r²SCAN run on tetragonal MoPt2Ni (space group P4/mmm, tetragonal) finished: D(E) averaged from about 0.2 eV below to about 0.2 eV above E_F = 1.014 states/eV per atom, Fermi velocity averaged over the Fermi surface = 4.159 10⁵ m/s
SevenNet-l3i5 (machine-learned potential) run on AgCuTl2S4 (space group I-42m) finished: lowest zone-center optical phonon frequency (negative if imaginary) = 41.27 cm⁻¹
TASK run on rhombohedral InGaZnO4 (space group R3m, rhombohedral), -2% (11-20) biaxial strain finished: calculated minimum direct band gap = 2.711 eV [experimental value: unstrained InGaZnO4 (R-3m): band gap = 3.5 eV (single crystal)]
r2SCAN+rVV10 run on rhombohedral ordered Mg0.2Cd0.8Te (space group R3m, rhombohedral), +1.5% strain applied along the [1-100] axis finished: energy relative to the unstrained structure = 0.931 meV atom⁻¹, uniaxial stress (tension positive) = 0.586 GPa
HSE run on tetragonal ZrNbSn (space group I4/mmm, tetragonal), under biaxial strain of +3% in the (110) plane, other dimensions fixed finished: calculated E_g = 0.0 eV
rev-vdW-DF2 run on cubic As3BN4 (space group P-43m, cubic) (remark: without LO-TO splitting) finished: highest optical phonon frequency at Γ = 732 cm⁻¹
r²SCAN run on tetragonal LaGa4 (space group I4/mmm, tetragonal) finished: V/N = 20 Å3/atom
GGA-PBEsol run on hexagonal In2Ni2Te (space group P-6m2, hexagonal) finished: shear sound speed (polycrystalline) = 1.724 km s⁻¹, elastic-constant Debye temperature T_D = 214.4 K
r²SCAN run on cubic LaScAl2 (space group Fm-3m, cubic) finished: D(E) averaged from about 0.2 eV below to about 0.2 eV above E_F = 0.393 states/eV per atom, Fermi velocity averaged over the Fermi surface = 4.809 10⁵ m/s, isotropically averaged Drude plasma energy = 3.623 eV, ρ_0λ averaged over transport directions = 22.52 10⁻¹⁶ Ω m²
HSE run on tetragonal FeNiAl2 (space group P4/mmm, tetragonal) finished: calculated E_g = 0.0 eV
GGA-PBEsol run on tetragonal LaFe2Ge2 (space group I4/mmm, tetragonal), +1.6% strain applied along the [100] axis finished: lowest zone-center optical phonon frequency (negative if imaginary) = 116.7 cm⁻¹
GGA-PBEsol run on monoclinic ordered AgGaS0.5Te1.5 (space group C2, monoclinic) finished: V/N = 27 Å3/atom
SG4 run on rhombohedral Ca2CuZn3 (space group R-3m, rhombohedral) finished: V/N = 19 Å3/atom
SevenNet-0 (machine-learned potential) run on gamma-Sr2GeSe4 finished: V/N = 30 Å3/atom [experimental value: volume = 28.70 Å³/atom (diffraction)]
HSE run on CuAg3Si2Se6 (space group P1), at 1 GPa finished: lattice parameter along the a axis = 6.571 Å, lattice parameter b = 6.992 Å, lattice constant c = 7.015 Å, theoretical density = 5.393 g/cc, average nearest-neighbor distance = 2.357 Å, shortest Se nearest-neighbour distance = 2.216 Å
r2SCAN+rVV10 run on orthorhombic CuAgWS4 (space group I222, orthorhombic) finished: mean Ag–neighbor distance (4 nearest neighbors) = 2.534 Å